First-principles data

Formula & Space group & Case & Theory & Remark & Result & measured \\
\hline
KLaHf$_{2}$O$_{6}$ & #38 & under an applied pressure of 5 GPa & HSE06@PBE & - & computed energy band gap 5.38 eV & - \\
CsK$_{2}$RhO$_{2}$ & #139 & (001) biaxial strain, ε = +2% & PBEsol & - & magnetic moment 0.33 μ_B/atom & - \\
CoCu$_{5}$ & #10 & at the lattice parameters of AlCu$_{5}$ & optB88-vdW+SOC & - & mean density of states in a window of roughly ±0.2 eV centred on E$_{F}$ 0.621 states/eV per atom; largest on-site spin moment 1.269 μB; largest magnitude of the atomic orbital moment μ$_{L}$ 0.089 μB & - \\
Ti5Ir & Cmmm & - & PET-OMAD-S (machine-learned potential) & - & formation enthalpy -0.37 eV/atom & - \\
wolframite-type GaTaO$_{4}$ & - & (010) biaxial strain, ε = +2% & HSE06 & doubtful & direction-averaged hole mass m$_{h}$ (harmonic mean) 2.753 m_e & - \\
Sn5S7 & P-3m1 & - & r²SCAN+rVV10 & - & volume per atom 23.2 Å³/atom & - \\
gamma-TeO$_{2}$ & - & under uniaxial strain of -1% in the [001] direction & r2SCAN & - & volume per atom 15.6 Å³/atom & unstrained TeO2 (P212121): volume 15.23 Å³/atom (diffraction) \\
Ta$_{2}$Mo$_{4}$C$_{3}$ & #12 & C2/m-ordered, unlike-pair fraction 50% & PET-OMat-S (machine-learned potential) & - & volume per atom 13.0 Å³/atom & - \\
AgAuS$_{2}$ & #12 & - & PBEsol+D3(BJ) & - & R at 589 nm 55.21 %; RI at 589 nm 2.276; k (589 nm) 3.097; RI at 193 nm 1.481; k (193 nm) 2.079 & - \\
Hf2Fe2In & P4/mbm & - & PBEsol & - & D$_{calc}$ 11.70 g/cm³; average nearest-neighbor distance 2.534 Å; cell length a 7.071 Å; unit-cell parameter c 3.313 Å; average distance from the Hf site to its 6 nearest neighbors 2.677 Å & - \\
fcc Ar & Fm-3m & -0.8% biaxial strain in the (111) plane & HSE06+D3 & doubtful & direction-averaged hole mass m$_{h}$ (harmonic mean) 3.403 m_e & - \\
HfTi$_{4}$C$_{4}$P & #139 & - & MACE-MPA-0 (machine-learned potential) & without LO-TO splitting & highest optical phonon frequency at Γ 667 cm-1 & - \\